crystal	space group	system	functional	remark	result	expt.
Mg-La-Sm-Cu compound Mg2LaSmCu4	P-6m2	uniaxial strain ∥ [0001]: -0.5%	PBEsol+SOC	-	average DOS within approximately ±0.2 eV of the Fermi level 1.548 states/eV per atom; maximum site-projected spin moment 5.372 Bohr magnetons; magnitude of the largest atomic orbital magnetic moment 2.035 Bohr magnetons	-
Sn2C3 (tin carbide)	Imma	-	HISS	doubtful: the k-mesh, or the interpolation on it, may be too coarse	average DOS within approximately ±0.2 eV of the Fermi level 0.332 states/eV per atom	-
LaCsSeTe	R3m	-	BLYP	-	bulk modulus B0 24 GPa	-
Zr2TiPt4Si4 (zirconium titanium platinum silicide)	Immm	uniaxial ε_[010] = +2.4%, ε⊥ = 0	MACE-MPA-0 (machine-learned potential)	-	E(ε) − E(0) 8.638 meV atom⁻¹; axial stress under uniaxial loading (tensile positive) 6.859 GPa	-
CTe2	Pbcn	-	TASK	-	calculated electronic band gap 1.64 eV	-
Sn2Si2SbPAs2	C2	-	PET-OMAD-S (machine-learned potential)	-	ΔEf 0.11 eV per atom	-
Ruddlesden-Popper Sr2SnO4	I4/mmm	3 GPa	HSE06+BSE	-	reflectance at 589 nm 10.86 %; real part of the complex refractive index at 589 nm 1.983	-
ZrFe2Sb (zirconium iron antimonide)	P63/mmc	-	PBEsol	not the ground state	net magnetic moment μ 0.54 Bohr magnetons per atom	-
Cu2CrI6 (copper chromium iodide)	R3	-	optPBE-vdW	-	ΔEf -0.53 eV per atom	-
CS2	Cmce	0.5 GPa	DD-r2SCANH	-	calculated minimum direct band gap 5.279 eV; median optical transition energy 6.723 eV	-
Ta-Mn-Pd compound TaMnPd6	P-6m2	-	PET-OMat-S (machine-learned potential)	-	ΔEf -0.38 eV per atom	-
alpha-TeO2	P41212	(001) plane strained biaxially by +1%	LAK	-	calculated electronic band gap 3.51 eV	unstrained TeO2 (P41212): optical gap 3.5 eV
WO3	P4/nmm	+4.5% shear strain between [100] and [001]	HSE06	-	⟨dNN⟩ 1.816 Å; min. W–1NN distance 1.739 Å; longest center-to-vertex distance in the W coordination polyhedron 1.893 Å	-
C6H8N2O2	P21/c	(001) plane strained biaxially by -1.2%	r2SCAN+D4	-	volume per atom 8.4 Å3/atom	unstrained C6H8N2O2 (P21/c): volume 8.64 Å³/atom (173 K, diffraction)
elpasolite Cs2NaScCl6	-	(001) plane strained biaxially by +2%	r2SCAN	-	calculated minimum direct band gap 4.369 eV	-
Sr2CdPBi	P21/m	-	PBEsol	doubtful: the gap is so narrow that the bands may be crossed or inverted	calculated electronic band gap 0.03 eV	-
Mg-Zr-In compound MgZrIn	P4/nmm	-	PET-MAD-S 1.6 (machine-learned potential)	-	VRH shear modulus G 22.99 GPa; Hill-averaged Young's modulus 60.46 GPa; C11 95.62 GPa; C12 24.84 GPa; C13 39.49 GPa; C33 91.39 GPa	-
Pb4SrTe5 (lead strontium telluride)	R-3m	(0001) plane strained biaxially by -0.8%	r2SCAN	-	calculated minimum direct band gap 1.336 eV	-
Ti-Mo-Ni-Pt compound TiMo5NiPt	Pmm2	-	EAM (force field)	-	lowest Γ-point phonon frequency excluding acoustic modes (imaginary reported as negative) 102.7 cm^-1	-
C4H10Br2CuN10	P-1	8 GPa	r2SCAN+rVV10	doubtful	electron effective mass m* 4.78 m₀	-
CrCo2PdN	P4/mmm	-	LAK	-	volume per atom 12.2 Å3/atom	-
rock-salt GeC	Fm-3m	-	PET-MAD-S 1.6 (machine-learned potential)	-	ΔEf 1.26 eV per atom	-
Ta-W-Fe compound Ta2WFe	P4/mmm	ferromagnetic order	PBEsol	-	net magnetic moment μ 0.17 Bohr magnetons per atom	-
Sn2Re2STe7	P3m1	-	PBEsol	doubtful: it includes the strain energy of another functional's geometry	ΔEf 0.18 eV per atom	-
ZrTiSi4 (zirconium titanium silicide)	P-1	-	r2SCAN	-	unit-cell edge length a 5.116 Å; cell length b 5.122 Å; lattice parameter c 7.365 Å; calculated density 4.464 g cm⁻³; ⟨dNN⟩ 2.508 Å; min. Si–1NN distance 2.383 Å	-
GaI2 (gallium iodide)	Cm	-	mTASK	-	calculated minimum direct band gap 3.475 eV	-
Ti-Pd-Pt-In compound Ti3Pd2PtIn3	P-62m	uniaxial strain ∥ [0001]: +3.6%	HISS	-	average DOS within approximately ±0.2 eV of the Fermi level 0.272 states/eV per atom; spin polarisation of the electronic states near the Fermi level -72.86 %; maximum site-projected spin moment 1.083 Bohr magnetons	-
RhNiZnGa	F-43m	+2.4% biaxial strain in the (110) plane	HSE06	-	average DOS within approximately ±0.2 eV of the Fermi level 0.317 states/eV per atom; average vF 6.551 10⁵ m/s; E(ε) − E(0) 10.68 meV atom⁻¹; average of the two in-plane principal stresses (tension taken as positive) 5.174 GPa	-
HfOSe	P4/nmm	-2.25% biaxial (110) strain at constant perpendicular cell length	LDA	-	calculated minimum direct band gap 0.581 eV	-
CdMoF6 (cadmium molybdenum fluoride)	R-3	(0001) plane strained biaxially by +1.6%	WC	-	volume per atom 14.7 Å3/atom	-
Pb7S6Te	R-3m	-	r2SCAN	-	ΔEf -0.64 eV per atom	-
Ba2AgSbO6	I4/m	-	HLE17	-	hole effective mass mh* harmonically averaged over directions 2.538 m₀	-